| Formula | Space group | System | Functional | Volume [Å³/atom] | experiment |
|---|---|---|---|---|---|
| PtHf₃Te₈ | P3̄m1 | - | r²SCAN+D3(BJ) | 29.3 | - |
| TlPdY | P6̄2m | - | r²SCAN | 22.2 | volume 21.67 Å³/atom (diffraction) |
| TaAs | I4₁md | uniaxial strain ∥ [100]: -2% | HISS | 17.0 | - |
| CmO₂ | Fm3̄m | -1% equibiaxial strain in (111) | GGA-PBEsol | 12.7 | - |